compound & symmetry & system & method & remark & calculated minimum direct band gap [eV] & experiment \\
\hline
cubic SrZrO3 & Pm-3m & - & PBE0@PBE & - & 6.250 & - \\
ordered ZnS0.25Se0.75 & P-6m2 & - & HSE & - & 1.694 & - \\
Zn2InAl3O8 & Cm & - & PBE0@PBE & - & 4.710 & - \\
TaNbO5 & Pm & at 6 GPa & HSE06@PBE & - & 4.625 & - \\
Ta3NbSe16I2 & F222 & - & GGA-PBE & - & 0.236 & - \\
CaSb2O6 & P-31m & on the lattice of PbSb2O6 & HSE06@PBE & - & 4.655 & - \\
NaCl & - & at 3 GPa & SCAN & - & 6.382 & NaCl (NaCl type, Fm-3m) at ambient pressure: band gap = 8.5 eV \\
Pb2ZrGeN4 & Cm & -3% biaxial strain in the (100) plane & HSE06@PBE & - & 2.806 & - \\
LiTaO3 & Pnma & - & r2SCAN+rVV10 & - & 2.905 & LiTaO3 (R3c): smallest direct gap = 4.9 eV (298 K) \\
LiBC & P63/mmc & - & HSE & - & 1.907 & - \\
Al3Ga2P3Sb2 & R3m & - & HSEsol & - & 0.453 & - \\
LaLuO3 & P3m1 & - & RPBE & - & 4.437 & LaLuO3 (Pnma): optical gap = 5.6 eV (at an unstated temperature, on a single crystal) \\
ordered Cd0.5Zn0.5S & Cm & -0.5% uniaxial strain along [001] & GGA-PBEsol & - & 1.394 & - \\
ordered Hf0.75Zr0.25O2 & Amm2 & +1% uniaxial strain along [001] & HSE06@PBE & - & 6.520 & - \\
cubic BaZrO3 & Pm-3m & - & GW (G0W0@PBE) & - & 4.898 & smallest direct gap = 4.89 eV (cubic perovskite, UV-visible transmittance) \\
CdInGaS4 & P222 & on the lattice of CdInGaSe4 & HSE & - & 2.166 & unstrained CdInGaS4 (phase not stated): smallest direct gap = 2.85 eV (single crystal, 77 K, optical absorption edge) \\
SnPtS4 & P2/m & on the lattice of TiPtS4 & DFT-LDA & - & 1.321 & - \\
akimotoite (MgSiO3) & R-3 & - & HSE06@PBE & - & 8.227 & MgSiO3 (enstatite, Pbca): band gap = 8.8 eV (300 K, normal-incidence specular reflectance) \\
cubic CsPbBr3 & - & - & GGA-PBE & - & 1.901 & - \\
ordered Sc0.5Al0.5N & P4/mmm & +2% biaxial strain in the (001) plane, other dimensions held & r2SCAN0 & - & 2.974 & - \\
ordered HgSe0.5Te0.5 & P3m1 & - & PBE0 & doubtful: the cells may be in different spin or electronic states, so their differences needn't come from the stated change & 0.641 & - \\
cubic perovskite CsSnBr3 & - & -2% uniaxial strain along [110] & HSE06@PBE & - & 1.178 & - \\
GeSiN2O & Cm & -3.6% biaxial strain in the (001) plane, other dimensions held & GW (G0W0@PBEsol) & - & 6.908 & - \\
ZnAl2SiO6 & P-3m1 & at 1.5 GPa & PBE+D3(BJ) & - & 0.611 & - \\